GeTiO4 [P63mc] by DFT (r2SCAN) => calculated band gap Eg 4.83 eV
Au4Ag5In3 [No. 156] by DFT (PBEsol) => mass density 12.93 g/cm3, average nearest-neighbour interatomic distance 2.822 Å, length of lattice vector a 4.655 Å, lattice parameter c 11.44 Å, average In-site bond length (first coordination sphere) 2.997 Å
beta-Si3N4 [P63/m], started as P63 by DFT (LDA) => calculated direct band gap 4.363 eV; vs observed: Si3N4 (γ, spinel, Fd-3m): band gap = 5.05 eV
Cd3HgTe4 [No. 8], -0.5% isotropic strain within the (010) plane by HSE06@PBE => calculated direct band gap 1.023 eV; vs observed: Cd0.75Hg0.25Te (alloy, F-43m): optical gap = 1.15 eV (film, electrodeposited as x = 0.72, annealed at 300 C with Hg loss, optical absorption)
W4MoN5 [No. 187], -2% isotropic strain within the (0001) plane by DFT (PBE) => volume 10.0 Å³/atom
Sr2PbTi3O9 [No. 123], at p = 16 GPa by TPSS => electron band mass 0.57 m_e
InGaAlP3 [No. 156] by DFT (PBEsol) => electron band mass 0.13 m_e
MgSiO3 (magnesium metasilicate) [No. 12] by rigid-ion Morse (force field) => wavenumber of the lowest-lying optical phonon at the Brillouin zone centre (negative if imaginary) -166.5 cm^-1
cubic Sr2NiWO6 [Fm-3m] by mBJ => largest atomic spin magnetic moment 1.796 μB; vs observed: Sr2NiWO6 (tetragonal B-site ordered double perovskite, I4/m): ordered moment = 1.9 μB (for Ni, 1.5 K, neutron powder diffraction)
ilmenite-type calcium metastannate by r2SCAN+D3(BJ) => calculated band gap Eg 3.73 eV; vs observed: band gap = 4.4 eV (powder, optical absorption)
ZnO (zinc monoxide) [No. 216] by PET-OMat-S (machine-learned potential) => isotropic aggregate VP 5.793 km/s, transverse elastic wave velocity in the polycrystal 2.748 km/s, θD from elastic constants 397.7 K; vs observed: ZnO (P63mc): Debye temperature = 415 K; ZnO (hexagonal, point group 6mm, P63mc): longitudinal speed of sound = 6400 m/s (single crystal, extensional mode); ZnO (zincite, P63mc): transverse speed of sound = 2.95 km/s
RbLuSe2 [R-3m], +3% uniaxial strain along [0001] by DFT (PBE) => volume 30.5 Å³/atom; vs observed: unstrained RbLuSe2 (R-3m): volume = 29.06 Å³/atom (153 K, diffraction)